tetragonal OsLiIF<sub>5</sub> [P4/n, No. 85]; r2SCAN meta-GGA; site magnetic moment (max.) 1.27 μ_B; J<sub>s</sub> 0.00 T; energy of the lowest non-ferromagnetic order relative to the ferromagnetic state -10 meV per magnetic atom
hexagonal Pd<sub>3</sub>Ni<sub>2</sub>Rb<sub>5</sub>F<sub>15</sub> [P6<sub>3</sub>/mmc, No. 194]; r2SCAN+U (remark: the magnetic order is undecided); site magnetic moment (max.) 1.71 μ_B; J<sub>s</sub> 0.06 T
tetragonal Fe<sub>8</sub>H [I-4m2, No. 119]; r2SCAN meta-GGA; site magnetic moment (max.) 2.85 μ_B; J<sub>s</sub> 2.52 T; magnitude of the spin polarisation P at the Fermi energy 60 %; energy of the lowest non-ferromagnetic order relative to the ferromagnetic state 168 meV per magnetic atom
hexagonal PdUAs [P6<sub>3</sub>/mmc, No. 194]; r2SCAN meta-GGA; site magnetic moment (max.) 2.63 μ_B; J<sub>s</sub> 0.56 T; magnitude of the spin polarisation P at the Fermi energy 99 %; energy of the lowest non-ferromagnetic order relative to the ferromagnetic state 31 meV per magnetic atom
hexagonal Yb<sub>7</sub>As<sub>3</sub> [P6<sub>3</sub>mc, No. 186]; r2SCAN meta-GGA; site magnetic moment (max.) 0.19 μ_B; J<sub>s</sub> 0.11 T; magnitude of the spin polarisation P at the Fermi energy 12 %; energy of the lowest non-ferromagnetic order relative to the ferromagnetic state 39.4 meV per magnetic atom
K3Gd2Ir2O8 [P2]; r2SCAN meta-GGA; site magnetic moment (max.) 6.82 μ_B; J<sub>s</sub> 0.66 T; magnitude of the spin polarisation P at the Fermi energy 100 %
hexagonal GaCoLu [P-62m, No. 189]; r2SCAN meta-GGA; site magnetic moment (max.) 1.02 μ_B; J<sub>s</sub> 0.00 T; magnitude of the spin polarisation P at the Fermi energy 0.0 %
trigonal MnCuSeI [P3m1, No. 156]; r2SCAN+rVV10; site magnetic moment (max.) 4.17 μ_B; J<sub>s</sub> 0.00 T; energy of the lowest non-ferromagnetic order relative to the ferromagnetic state -104 meV per magnetic atom
orthorhombic WRuKO<sub>6</sub> [Ima2, No. 46]; r2SCAN+U; site magnetic moment (max.) 1.41 μ_B; J<sub>s</sub> 0.00 T; energy of the lowest non-ferromagnetic order relative to the ferromagnetic state -33 meV per magnetic atom
MnV2O6 [I4/mmm]; r2SCAN+U; site magnetic moment (max.) 3.97 μ_B; J<sub>s</sub> 0.00 T; energy of the lowest non-ferromagnetic order relative to the ferromagnetic state -4 meV per magnetic atom
cubic MoGaCs<sub>2</sub>F<sub>6</sub> [Fm-3m, No. 225]; r2SCAN+U; site magnetic moment (max.) 1.75 μ_B; J<sub>s</sub> 0.00 T; energy of the lowest non-ferromagnetic order relative to the ferromagnetic state 0.0 meV per magnetic atom
Cs4CaNi3F12 [R-3m]; r2SCAN+U (remark: the magnetic order is undecided); site magnetic moment (max.) 1.75 μ_B; J<sub>s</sub> 0.21 T; energy of the lowest non-ferromagnetic order relative to the ferromagnetic state 0.0 meV per magnetic atom
CeCu2Al5 [Immm]; r2SCAN meta-GGA (remark: the magnetic order is undecided); site magnetic moment (max.) 0.96 μ_B; J<sub>s</sub> 0.08 T; magnitude of the spin polarisation P at the Fermi energy 3 %; energy of the lowest non-ferromagnetic order relative to the ferromagnetic state 0.0 meV per magnetic atom
monoclinic TiScMnO<sub>4</sub> [C2/m, No. 12]; r2SCAN+U; site magnetic moment (max.) 4.07 μ_B; J<sub>s</sub> 0.00 T; energy of the lowest non-ferromagnetic order relative to the ferromagnetic state -17 meV per magnetic atom
Mn4Fe3Rh2 [P-3m1]; r2SCAN meta-GGA; site magnetic moment (max.) 3.66 μ_B; J<sub>s</sub> 0.28 T; magnitude of the spin polarisation P at the Fermi energy 18 %; energy of the lowest non-ferromagnetic order relative to the ferromagnetic state -159 meV per magnetic atom
orthorhombic FeBiO<sub>3</sub>; HSE06 hybrid DFT; site magnetic moment (max.) 4.00 μ_B; J<sub>s</sub> 0.00 T; energy of the lowest non-ferromagnetic order relative to the ferromagnetic state -181 meV per magnetic atom [experiment: FeBiO3 (R3c): saturation magnetisation 0.01488 T (film, 298 K, weak ferromagnetism, maximum field 2387 kA/m); FeBiO3 (rhombohedrally distorted perovskite, R3c): ordered moment 4.11 μB (single crystal, for Fe)]
VMn4CoGa2 [R3m]; r2SCAN meta-GGA; site magnetic moment (max.) 3.62 μ_B; J<sub>s</sub> 0.37 T; magnitude of the spin polarisation P at the Fermi energy 22 %
trigonal Fe<sub>3</sub>CsO<sub>6</sub> [P312, No. 149]; r2SCAN+U (remark: the magnetic order is undecided); site magnetic moment (max.) 3.95 μ_B; J<sub>s</sub> 0.22 T; energy of the lowest non-ferromagnetic order relative to the ferromagnetic state -29 meV per magnetic atom
triclinic NiS<sub>4</sub> [P-1, No. 2]; r2SCAN+rVV10; site magnetic moment (max.) 1.19 μ_B; J<sub>s</sub> 0.00 T; energy of the lowest non-ferromagnetic order relative to the ferromagnetic state -94.6 meV per magnetic atom
hexagonal NbFe<sub>5</sub>SrO<sub>11</sub> [P6<sub>3</sub>mc, No. 186]; r2SCAN+U; site magnetic moment (max.) 3.92 μ_B; J<sub>s</sub> 0.00 T; energy of the lowest non-ferromagnetic order relative to the ferromagnetic state -169 meV per magnetic atom
orthorhombic VAgOF<sub>5</sub> [Imm2, No. 44]; r2SCAN+rVV10; site magnetic moment (max.) 0.38 μ_B; J<sub>s</sub> 0.00 T; energy of the lowest non-ferromagnetic order relative to the ferromagnetic state -36 meV per magnetic atom
tetragonal TcBaCl<sub>6</sub> [I-4, No. 82]; r2SCAN+rVV10; site magnetic moment (max.) 2.04 μ_B; J<sub>s</sub> 0.00 T; energy of the lowest non-ferromagnetic order relative to the ferromagnetic state -9.7 meV per magnetic atom
trigonal CrKF<sub>3</sub> [P3<sub>1</sub>21, No. 152]; r2SCAN+U; site magnetic moment (max.) 3.11 μ_B; J<sub>s</sub> 0.64 T; energy of the lowest non-ferromagnetic order relative to the ferromagnetic state 12 meV per magnetic atom [experiment: CrKF3 (monoclinic perovskite (I112/m), C2/m): ordered moment 3.34 μB (for Cr, 10 K, neutron powder diffraction)]
quadruple perovskite YCu3Fe4O12 [Im-3]; r2SCAN meta-GGA; site magnetic moment (max.) 3.35 μ_B; J<sub>s</sub> 0.84 T; magnitude of the spin polarisation P at the Fermi energy 83 %
tetragonal Pt<sub>3</sub>GdSi [P4mm, No. 99]; r2SCAN meta-GGA (remark: the magnetic order is undecided); site magnetic moment (max.) 7.04 μ_B; J<sub>s</sub> 0.00 T; magnitude of the spin polarisation P at the Fermi energy 0.0 %; energy of the lowest non-ferromagnetic order relative to the ferromagnetic state -1 meV per magnetic atom
orthorhombic Fe<sub>2</sub>OCl<sub>4</sub> [Amm2, No. 38]; r2SCAN+U; site magnetic moment (max.) 3.52 μ_B; J<sub>s</sub> 0.00 T; energy of the lowest non-ferromagnetic order relative to the ferromagnetic state -218 meV per magnetic atom
monoclinic NiTeO<sub>4</sub> [P2<sub>1</sub>/c, No. 14]; r2SCAN+U+rVV10; site magnetic moment (max.) 1.71 μ_B; J<sub>s</sub> 0.00 T; energy of the lowest non-ferromagnetic order relative to the ferromagnetic state -17 meV per magnetic atom
Rb3Mn2AuF12 [Pmm2]; r2SCAN+U; site magnetic moment (max.) 3.11 μ_B; J<sub>s</sub> 0.23 T
hexagonal MoVRbCl<sub>6</sub> [P-6c2, No. 188]; r2SCAN+U+rVV10 (remark: the magnetic order is undecided); site magnetic moment (max.) 2.48 μ_B; J<sub>s</sub> 0.00 T; energy of the lowest non-ferromagnetic order relative to the ferromagnetic state -4 meV per magnetic atom
triclinic Ca<sub>2</sub>MnO<sub>5</sub>H<sub>3</sub> [P-1, No. 2]; r2SCAN+U+rVV10; site magnetic moment (max.) 3.29 μ_B; J<sub>s</sub> 0.00 T; energy of the lowest non-ferromagnetic order relative to the ferromagnetic state -43 meV per magnetic atom
cubic Tc<sub>4</sub>Fe<sub>3</sub>CaO<sub>12</sub> [Im-3, No. 204]; r2SCAN meta-GGA; site magnetic moment (max.) 3.33 μ_B; J<sub>s</sub> 0.00 T; energy of the lowest non-ferromagnetic order relative to the ferromagnetic state -167 meV per magnetic atom
orthorhombic Mo<sub>2</sub>NiO<sub>6</sub> [Pbcn, No. 60]; r2SCAN+U (remark: the magnetic order is undecided); site magnetic moment (max.) 1.69 μ_B; magnitude of the spin polarisation P at the Fermi energy 100 %; energy of the lowest non-ferromagnetic order relative to the ferromagnetic state -9 meV per magnetic atom